{"formula": "Ti4CoGe7", "sg": "I-4m2", "xc": "DFT-PBE", "lattice constant a [Å]": 3.679, "lattice constant c [Å]": 27.97}
{"formula": "corundum-type In2O3", "sg": "R-3c", "measured": "In2O3 (Ia-3): band gap 2.6 eV", "xc": "DFT-PBE", "calculated smallest direct gap [eV]": 1.022}
{"formula": "Mg6LuSc", "sg": "P-6m2", "case": "[11-20], [0001] shear strain component = +3.6%", "xc": "DFT-r2SCAN", "density of states within about 0.2 eV of the Fermi level [states/eV per atom]": 0.797}
{"formula": "Eu2Zn5Sb", "sg": "Cmcm", "xc": "PBE+U", "largest spin moment on one atom [μB]": 6.740}
{"formula": "WMo3S5Se3", "sg": "Pm", "case": "+1% axial strain in the [010] direction", "xc": "PBE+D3(BJ)", "lattice constant a [Å]": 5.522, "lattice constant b [Å]": 3.230, "lattice constant c [Å]": 12.39, "density [g/cm³]": 6.529, "mean distance to the nearest neighbour [Å]": 2.430, "shortest distance from S to its first shell of neighbours [Å]": 2.391}
{"formula": "Ba2Cu2PSb", "sg": "P-6m2", "case": "+1% isotropic strain within the (0001) plane", "xc": "DFT-PBE", "density of states within about 0.2 eV of the Fermi level [states/eV per atom]": 0.194}
{"formula": "germanium-I", "measured": "volume 22.64 Å³/atom (298 K, diffraction)", "xc": "DFT (LDA)", "volume [Å³/atom]": 21.8}
{"formula": "Sc3GaAlN5", "sg": "Cm", "xc": "DFT-PBEsol", "volume [Å³/atom]": 10.3}
{"formula": "stannite Cu2ZnGeSe4", "sg": "I-42m", "case": "at 2 GPa", "measured": "Cu2ZnGeSe4 (I-42m) at ambient pressure: volume 21.73 Å³/atom (diffraction)", "xc": "DFT (LDA)", "volume [Å³/atom]": 21.0}
{"formula": "ZrTi3O8", "sg": "C222", "case": "+0.8% biaxial strain in the (010) plane", "xc": "DFT-PBE", "volume [Å³/atom]": 12.4}
{"formula": "TiNbN2", "sg": "P4/mmm", "case": "+2.4% isotropic strain within the (110) plane", "xc": "DFT (LDA)", "density of states within about 0.2 eV of the Fermi level [states/eV per atom]": 0.487, "mean Fermi velocity [10⁵ m/s]": 7.282, "energy relative to the unstrained cell [meV/atom]": 26.79, "mean in-plane stress, positive in tension [GPa]": 17.33}
{"formula": "FeNi2", "sg": "I4/mmm", "xc": "DFT-r2SCAN", "volume [Å³/atom]": 10.9}